Computed values

K4SSe (P4/mmm); MS-B86bl; atomic volume 38.4 Å3/atom
Be$_{3}$ZnSe$_{4}$ (P$\bar{4}$3m, No. 215); HSE06+BSE; refractive index n at 589 nm with electron-hole interaction 2.644
Li2LaScTe4 (P2/m); HSE06; computed energy gap 1.52 eV
ScPd$_{2}$Mg$_{2}$ (P$\bar{3}$m1, No. 164), at the lattice parameters of ScPd$_{2}$In$_{2}$; SCAN+rVV10; electronic DOS in a window of about ±0.2 eV centered on the Fermi energy 0.533 states/eV per atom
CSi$_{3}$ (P3m1, No. 156); PBEsol; atomic volume 14.6 Å3/atom
Pt$_{3}$SeS$_{3}$Te$_{2}$ (P3m1, No. 156), (0001) plane strained biaxially by -1.2%; r²SCAN+D3(BJ); atomic volume 20.6 Å3/atom
BaAg$_{2}$Ga$_{3}$ (P6/mmm, No. 191), at the lattice parameters of BaAg$_{2}$Sn$_{3}$; HSE06; computed energy gap 0.00 eV
Cd$_{2}$ZnSe$_{2}$Te (P3m1, No. 156); Stillinger-Weber (force field); VRH shear modulus G 27.99 GPa; Young's modulus E in the Hill approximation 71.62 GPa; single-crystal elastic constant C11 91.15 GPa; single-crystal elastic constant C12 34.52 GPa; single-crystal elastic constant C13 33.57 GPa; single-crystal elastic constant C33 101.7 GPa
Ca$_{4}$ZnAl (P4/mmm, No. 123); LDA; electronic DOS in a window of about ±0.2 eV centered on the Fermi energy 0.759 states/eV per atom
SrO2 (Cmcm); PBEsol; atomic volume 17.0 Å3/atom [experimental value: SrO2 (I4/mmm): volume 13.76 Å³/atom (diffraction)]
Na$_{2}$Se (P$\bar{3}$m1, No. 164); r2SCAN; computed lowest direct band-gap energy E$_{dir}$ 1.888 eV
Li$_{2}$MgGeTe$_{4}$ (I$\bar{4}$, No. 82); LDA; computed energy gap 1.01 eV